ZnCd$_{3}$Te$_{4}$ [P3m1, No. 156] by DFT-PBEsol (remark: without LO-TO splitting) => ω$_{max}$(Γ) 180 cm^-1
RbK₃SeSO₆ [P3m1, No. 156] by DFT (r2SCAN) (remark: doubtful: the cell and its end members may not have kept one structure) => formation energy referenced to the P3m1 phases of K$_{4}$SeSO$_{6}$ and Rb$_{4}$SeSO$_{6}$ 23.69 meV per atom
NbWB [Cmcm, No. 63] by r2SCAN+SOC => ΔE$_{f}$ -0.55 eV per atom
Mg$_{2}$CdO$_{3}$ [Pmmm, No. 47] by DFT (r2SCAN) => calculated minimum direct band gap 2.340 eV
ScLu2AlO6 [C2/m] by MACE-MPA-0+D3(BJ) (machine-learned potential) => softest optical mode frequency at q = 0 (negative if unstable) -77.77 cm^-1
BaRu$_{2}$BGe$_{2}$ [P4/mmm, No. 123] by DFT (r2SCAN) => ρλ figure of merit for c-axis transport 37.14 10⁻¹⁶ Ω m²
Sn$_{2}$Pb$_{5}$Si [P3m1, No. 156] by PET-OMat-S (machine-learned potential) => Hill-averaged shear modulus G$_{H}$ 8.16 GPa, isotropic Young's modulus in the Voigt–Reuss–Hill (VRH) scheme 22.49 GPa, elastic stiffness coefficient c$_{11}$ 38.86 GPa, elastic stiffness coefficient c$_{12}$ 25.87 GPa, elastic stiffness coefficient c$_{13}$ 25.01 GPa, elastic stiffness coefficient c$_{33}$ 46.49 GPa
Ta$_{2}$O$_{5}$ (tantala) [Pmmn, No. 59], uniaxial strain ε = -1.5% along [010] by DFT (r2SCAN) (remark: without LO-TO splitting) => ω$_{max}$(Γ) 1029 cm^-1
CdSiO$_{3}$ (cadmium metasilicate) [R$\bar{3}$, No. 148] by DFT (r2SCAN) => average volume per atom 10.3 Å3/atom; vs experimental value: CdSiO3 (P21/c): volume 12.62 Å³/atom (293 K, diffraction)
Ga$_{5}$PAs$_{4}$ [I$\bar{4}$m2, No. 119], (001)-plane biaxial strain: -0.8% by DFT-PBEsol => strain energy per atom 1.074 meV per atom, average in-plane stress (σ$_{xx}$ + σ$_{yy}$)/2 (tensile > 0) -0.983 GPa
Y$_{2}$AlAg [Fm$\bar{3}$m, No. 225] by optPBE-vdW => average volume per atom 24.4 Å3/atom
Li2ZnSiSe4 [I-4] by OFR2 => average volume per atom 22.2 Å3/atom
SnGe [P3m1, No. 156], pressurized to 1.5 GPa by r2SCAN-L => average volume per atom 28.4 Å3/atom
Cu$_{3}$NbSe$_{3}$Te [R3m, No. 160] by PET-OMAD-S (machine-learned potential) => bulk modulus B 38 GPa
Cs3TaSe2Po2 [Fmm2] by DFT-PBEsol => ΔE$_{f}$ -0.83 eV per atom
Cd5HgSe4Te2 [P3m1], +1.5% uniaxial strain along [11-20] by DFT-PBEsol => softest optical mode frequency at q = 0 (negative if unstable) 17.24 cm^-1
CaAg$_{5}$Mg [I$\bar{4}$m2, No. 119] by DFT (r2SCAN) => ΔE$_{f}$ -0.20 eV per atom
KTiO$_{3}$ [C2/m, No. 12] by hybrid DFT (HSE06) => density ρ 3.643 g/cm3, mean nearest-neighbor separation 1.907 Å, cell parameter a 10.13 Å, lattice constant b 4.053 Å, c lattice constant 6.796 Å, cell angle beta (conventional cell) 118.1 °
RbLiCdO$_{2}$ [P3m1, No. 156] by r2SCAN-L => average volume per atom 15.6 Å3/atom
Ag (silver), uniaxial strain ε = +1% along [110] by TPSS => average DOS within approximately ±0.2 eV of the Fermi level 0.268 states/eV per atom, Fermi velocity averaged over the Fermi surface 14.11 10⁵ m/s, ħω_p (directional average) 9.098 eV, product of resistivity and electron mean free path, averaged over directions 8.534 10⁻¹⁶ Ω m²; vs experimental value: unstrained Ag (Fm-3m): plasma energy 9 eV
In$_{5}$Al$_{2}$As$_{4}$P$_{3}$ [R3m, No. 160] by PET-MAD-S 1.6 (machine-learned potential) => softest optical mode frequency at q = 0 (negative if unstable) 28.73 cm^-1
Cs$_{3}$Bi$_{3}$Te$_{2}$SSe$_{3}$ [Cm, No. 8] by r2SCAN+rVV10 (remark: doubtful) => directionally averaged hole effective mass (harmonic mean) 0.770 m₀
NbMoW [Imma] by DFT-PBEsol => average DOS within approximately ±0.2 eV of the Fermi level 1.178 states/eV per atom, ħω_p (directional average) 3.617 eV, product of resistivity and electron mean free path, averaged over directions 10.09 10⁻¹⁶ Ω m²
SrAgO$_{2}$ [P4/mmm, No. 123] by optPBE-vdW => ΔE$_{f}$ -1.71 eV per atom